With r2SCAN, we obtain for a (111)-oriented surface of Br6 Pb1 Pd1 (No. 15) a surface energy per unit area of 0.12 J m-2. Calculations on Sb1 Se3 Y1 (No. 11) with r2SCAN+rVV10 yield a crystal density of 5.22 g cm⁻³, an energy above the convex hull of competing phases of 30 meV atom⁻¹ and an atomization energy per atom of 4.25 eV/atom. Calculations on Be2 Se1 Te1 (No. 122) with G0W0 from r2SCAN (with r2SCAN's spin-orbit coupling added) yield a calculated lowest direct G₀W₀ quasiparticle gap including SOC of 3.40 eV and a calculated offset of the smallest direct gap above the band gap in G0W0 with SOC of 0.00 eV. Calculations on C1 Nb2 (No. 164) with r2SCAN yield a product λ⟨ω²⟩ of EPC constant and mean square phonon frequency in r2SCAN, with any SOC correction of 241 meV² and an electron-phonon-coupling-weighted log-average phonon energy of 21.6 meV. With r2SCAN, we obtain for the (001) surface of La3ZnSi3 (Cmcm) a surface energy per unit area of 0.72 J m-2. Calculations on the (10-10) surface of ScCo6Ge6 (P6/mmm) with r2SCAN yield a surface energy per unit area of 1.57 J m-2. Calculations on Ga2 S1 Se1 (No. 187) with r2SCAN+rVV10 yield a G-modulus of 21 GPa and a Young's modulus of elasticity of 52 GPa. With strained cells' levels (r2SCAN, without spin-orbit coupling), we obtain for Bi4CdSe7 (P-3m1) an electron DP constant of 4.1 eV. With r2SCAN, we obtain for a (010)-oriented surface of Dy3 Ge4 Sm2 (No. 14) a surface energy per unit area of 1.22 J m-2. Calculations on Cd2Sb2O7 (Fd-3m) with r2SCAN yield a ΔEf of -1.55 eV/atom. Calculations on As4 Te1 Th5 (No. 166) with r2SCAN+rVV10 yield a mean atomic volume of 27.8 Å³/atom. Calculations on N3 Sc2 Ti1 (No. 164) with r2SCAN yield a ΔEf of -2.10 eV/atom. With r2SCAN, we obtain for B2 Mo2 Ru1 (No. 58) a ΔEf of -0.41 eV/atom. With G0W0 with spin-orbit coupling, we obtain for As1 In1 Se1 (No. 62) a calculated energy gap of 1.43 eV. Calculations on Ge2 Li1 Te3 (No. 62) with r2SCAN+rVV10 yield a G-modulus of 18 GPa and a Young's modulus of elasticity of 44 GPa. Calculations on Hg2 Mg1 Te3 (No. 9) with r2SCAN+rVV10 yield a crystal density of 6.53 g cm⁻³, an energy above the convex hull of competing phases of 14 meV atom⁻¹ and an atomization energy per atom of 2.24 eV/atom. Calculations on F7 Sm1 Zr1 (No. 4) with r2SCAN yield a highest Γ-point phonon frequency without LO–TO splitting of 633 cm⁻¹, a frequency of the most intense Raman mode in the 120–400 cm⁻¹ range of 268 cm⁻¹, a scattering efficiency S of the strongest band at Raman shifts from 120 to 400 cm⁻¹ of 5.8 10⁻⁹ per cm and steradian, an integrated intensity of the strongest Raman peak between 120 and 400 cm⁻¹ relative to the whole spectrum of 11 % and a combined scattering efficiency of all Raman peaks from 120 to 400 cm⁻¹ (longitudinal optical phonons omitted) of 26.8 10⁻⁹ per cm and steradian. With r2SCAN, we obtain for YCuSn2 (Cmcm) a spectral width of the hyperbolic region of 0.00 eV, a C* value in CIELAB colour space of 2, a CIELAB lightness of 81, a red–green coordinate a* of 1, a b* value of 2 and a smallest principal value of ħω_p of 2.75 eV. Calculations on Cu5As (Cmmm) with r2SCAN yield a calculated energy gap of 0.00 eV. Calculations on Cu2CdIn2Se5 (C2221) (temperature: 300) with HSE06 yield a κL along c at 300 K (HSE06, phonon BTE) of 5.16 W/mK. Calculations on Ag1 Ga1 Ge1 S4 (No. 1) with HSE06 yield a calculated energy gap of 2.65 eV. Experimentally, Ag1 Ga1 Ge1 S4 (orthorhombic Fdd2) has a band gap of 2.84 eV (300 K). With r2SCAN+U, we obtain for xanthiosite (Ni₃(AsO₄)₂) (No. 14) a ΔEf of -1.41 eV/atom. Experimentally, Ni3(AsO4)2 (phase not stated) has a formation enthalpy of -1.4744 eV/atom (298.15 K). With r2SCANh, we obtain for Sc2(SeO3)2(SeO4) (P21/c) a magnetic moment per atom of 0.00 μ_B/atom. Calculations on Ag2 Ge1 Hg1 Se2 Te2 (No. 5) with r2SCAN yield a magnetic moment per atom of 0.00 μ_B/atom. With r2SCAN, we obtain for a (001)-oriented surface of stannite Cu₂CdGeS₄ a valence band maximum below the vacuum level of 5.09 eV. With strained cells' stresses (r2SCAN+rVV10), we obtain for Br2 Ce1 O1 (No. 194) a longitudinal elastic constant supplied to AMSET of 68 GPa. Calculations on Mo1 Ti3 (No. 63) with r2SCAN yield a mean atomic volume of 16.4 Å³/atom. Calculations on Hf6 N1 O1 (No. 148) with Boltzmann equation in r2SCAN (remark: without scattering by electrons; metallic, and in good metals electrons carry most of the heat; the lattice part leaves out scattering by electrons, so may be too high) yield a max-to-min anisotropy ratio of the phonon thermal conductivity at 300 K from r²SCAN BTE calculations of 1.17, a minimum over directions of the lattice thermal conductivity κl at 300 K from r2SCAN Boltzmann transport of 13.11 W/mK, an average lattice thermal conductivity at 300 K from the Boltzmann transport equation with r2SCAN of 13.85 W/mK and a mean phonon thermal conductivity κph at 300 K and 20 nm grain size calculated with the r2SCAN functional of 4.49 W/mK. With G0W0 with spin-orbit coupling, we obtain for In2 O4 Sr1 (No. 62) a calculated energy gap of 3.93 eV. In the lab, In2 O4 Sr1 (Pnma) shows an optical gap of 3.8 eV (from a Tauc plot, at an unstated temperature, by diffuse reflectance, on a powder). With r2SCAN+U with independent particles and r2SCAN+U's gap, at long wavelengths, we obtain for Cu3 Ga4 Nd1 O12 (No. 204) a long-wavelength birefringence in the independent-particle approximation of 0.000 and a zero-frequency IPA refractive index n(0) of 2.75. With r2SCAN+rVV10, we obtain for a (101̄1)-oriented surface of Cd1 Cl1 H1 O1 (No. 186) a surface energy per unit area of 0.58 J m-2. With LDA, we obtain for a (171)-oriented surface of Cu1 Ge4 Hf2 (No. 63) a surface energy per unit area of 1.64 J m-2.